DFT results

AgBGeO<sub>4</sub> (space group I-4, no. 82)
functional: SCAN
remark: doubtful: it includes the strain energy of another functional's geometry
ΔE<sub>f</sub>: -1.73 eV/atom

yttrium aluminum gallium nitride YAlGaN<sub>3</sub> (space group Imm2, no. 44)
functional: PBEsol
theoretical band gap: 1.52 eV

Ta-W-Cu compound TaW<sub>3</sub>Cu<sub>2</sub> (space group Cmmm, no. 65)
functional: HSE06
theoretical band gap: 0.00 eV

Sn<sub>7</sub>C<sub>2</sub>Si<sub>5</sub> (space group R3m, no. 160)
functional: PET-OMAD-S (machine-learned potential)
lowest optical phonon frequency at Γ (imaginary shown as negative): 21.11 cm⁻¹

half-Heusler TiNiPb (space group F-43m, no. 216)
functional: LDA
lowest optical phonon frequency at Γ (imaginary shown as negative): 205.7 cm⁻¹

Ba<sub>9</sub>Ge<sub>4</sub>O (space group I4/m, no. 87)
functional: SevenNet-0 (machine-learned potential)
single-crystal elastic constant C11: 30.63 GPa
single-crystal elastic constant C12: 16.38 GPa
single-crystal elastic constant C13: 18.81 GPa
single-crystal elastic constant C33: 40.51 GPa
single-crystal elastic constant C44: 12.48 GPa

SiC (space group P3m1, no. 156), +0.75% [11-20]/[0001] shear strain
functional: HSE06
strong-absorption onset (α = 10 μm⁻¹): 5.714 eV
R at 589 nm: 18.41 %
589 nm refractive index: 2.503
k at 589 nm: 0.000
193 nm refractive index: 3.618
k at 193 nm: 0.527
measured: unstrained SiC (4H, P63mc): refractive index = 2.712

Hf-Zr-Co compound Hf<sub>2</sub>ZrCo<sub>3</sub> (space group P4/mmm, no. 123)
functional: LDA
remark: doubtful
total magnetic moment per atom: 0.00 μB/atom

LaTaN<sub>2</sub>O (space group Fmmm, no. 69), initially C2/m
functional: AM05
volume per atom: 13.0 A^3/atom

Sr<sub>4</sub>ZnCdSi<sub>4</sub>O<sub>2</sub>S<sub>12</sub> (space group P-4, no. 81)
functional: r2SCAN+D3(BJ)-ATM
CBM effective mass: 0.41 m_e

paramontroseite VO2 (space group Pnma), -0.8% biaxial strain in the (010) plane
functional: SOGGA11
mean density of states in a window of roughly ±0.4 eV centred on E<sub>F</sub>: 0.581 states/eV per atom
degree of spin polarisation around E<sub>F</sub>: 78.18 %
largest single-site spin moment (m<sub>max</sub>): 0.980 μ_B

Nb-W-Co-Ag compound Nb<sub>2</sub>WCo<sub>4</sub>Ag (space group Pmmm, no. 47), uniaxially strained by +3% along [100]
functional: r²SCAN
distance from cobalt to the furthest atom in its first coordination sphere: 2.743 angstrom
mean lateral strain ε<sub>lat</sub>: -1.098 %

Mn-Co-Ni compound Mn<sub>5</sub>Co<sub>3</sub>Ni<sub>6</sub> (space group Cm, no. 8)
functional: PBEsol
remark: doubtful
mean density of states in a window of roughly ±0.4 eV centred on E<sub>F</sub>: 1.456 states/eV per atom
degree of spin polarisation around E<sub>F</sub>: -5.13 %
largest single-site spin moment (m<sub>max</sub>): 1.567 μ_B

FeNi5Pd (space group Imm2)
functional: PBEsol
ρ: 9.656 g/cm3
average nearest-neighbor distance: 2.435 angstrom
lattice parameter a: 2.532 angstrom
b-axis lattice constant: 3.487 angstrom
length of lattice vector c: 17.75 angstrom
⟨d<sub>NN</sub>⟩ (Pd site, 12-fold coordination): 2.577 angstrom

beryllium mercury copper sulfide BeHgCuS<sub>3</sub> (space group Imm2, no. 44)
functional: BEEF-vdW
remark: doubtful: it includes the strain energy of another functional's geometry
ΔE<sub>f</sub>: -0.37 eV/atom

Co4Pd3Pt2 (space group C2/m)
functional: PBEsol+DMFT
theoretical band gap: 0.00 eV

silver aluminum selenide AgAlSe<sub>2</sub> (space group R3m, no. 160)
functional: PBEsol
volume per atom: 24.7 A^3/atom
measured: AgAlSe2 (I-42d): volume = 23.83 Å³/atom (diffraction)

CuSn2Te3 (space group Immm)
functional: PET-OMat-S (machine-learned potential)
G<sub>Hill</sub>: 16.53 GPa
Young's modulus E in the Hill approximation: 44.57 GPa
VRH Poisson's ratio: 0.348
polycrystalline P-wave velocity: 3.241 km s⁻¹
polycrystalline transverse sound velocity: 1.566 km s⁻¹
Debye temperature from elastic wave velocities: 172.4 K

Pb5Se3Te2 (space group R-3m)
functional: PBEsol
CBM effective mass: 0.11 m_e

Bi6S4Se2Te3 (space group Cm)
functional: rev-vdW-DF2
ΔE<sub>f</sub>: -0.37 eV/atom

InSiTe3 (space group P-31m), +1% biaxial strain in the (0001) plane
functional: HSE06+D3
lattice parameter a: 7.120 angstrom
length of lattice vector c: 7.253 angstrom
ρ: 5.483 g/cm3
average nearest-neighbor distance: 2.569 angstrom
shortest Te–neighbor distance in the first coordination shell: 2.509 angstrom
distance from tellurium to the furthest atom in its first coordination sphere: 2.509 angstrom

K<sub>4</sub>Na<sub>2</sub>SbBi (space group P-6m2, no. 187)
functional: PBEsol
compression modulus: 15 GPa

strontium lanthanum copper germanide SrLaCu<sub>2</sub>Ge<sub>12</sub> (space group I4/mmm, no. 139), (100)-plane biaxial strain: -0.5%
functional: PET-OMat-S (machine-learned potential)
volume per atom: 20.9 A^3/atom

Ba6MgHg (space group I4/mmm)
functional: PET-OMat-S (machine-learned potential)
compression modulus: 11 GPa

titanium tin platinum selenide TiSnPtSe<sub>6</sub> (space group P3m1, no. 156), uniaxially strained by +2% along [1-100]
functional: r2SCAN+D3(BJ)
mean density of states in a window of roughly ±0.2 eV centred on E<sub>F</sub>: 0.157 states/eV per atom
elastic strain energy: 3.226 meV/atom
uniaxial stress (+ tensile, − compressive): 2.245 GPa

V2O5 (space group I4/mmm), on the lattice of Nb2O5
functional: PBEsol
mean density of states in a window of roughly ±0.4 eV centred on E<sub>F</sub>: 0.299 states/eV per atom
largest single-site spin moment (m<sub>max</sub>): 0.411 μ_B

W2Ti2Se3Te5 (space group P3m1)
functional: MACE-MPA-0 (machine-learned potential)
remark: doubtful: it includes the strain energy of another functional's geometry
ΔE<sub>f</sub>: -0.51 eV/atom

ZrTi4Co (space group P4/mmm)
functional: PBEsol
mean density of states in a window of roughly ±0.2 eV centred on E<sub>F</sub>: 1.064 states/eV per atom
largest single-site spin moment (m<sub>max</sub>): 0.000 μ_B
degree of spin polarisation around E<sub>F</sub>: -0.57 %

sodium tantalum fluoride NaTaF<sub>6</sub> (space group P4<sub>2</sub>/mcm, no. 132)
functional: PBEsol
lowest optical phonon frequency at Γ (imaginary shown as negative): 30.69 cm⁻¹
direction-averaged optical dielectric constant: 2.155
long-wavelength refractive index n<sub>∞</sub> averaged over polarisation directions: 1.468
signed birefringence (n<sub>ε</sub> − n<sub>ω</sub>): 0.007

In5Ga3Bi8 (space group C2/m)
functional: HSE12s
theoretical band gap: 0.00 eV

cesium rubidium silver phosphide CsRbAgP (space group P2<sub>1</sub>/m, no. 11)
functional: rSCAN
remark: doubtful: it includes the strain energy of another functional's geometry
ΔE<sub>f</sub>: -0.37 eV/atom

TaSiC<sub>2</sub> (space group P-4m2, no. 115), lattice parameters set to TiSiC<sub>2</sub> values
functional: vdW-DF2
remark: without LO-TO splitting
maximum zone-center phonon frequency (no LO-TO splitting): 710 cm⁻¹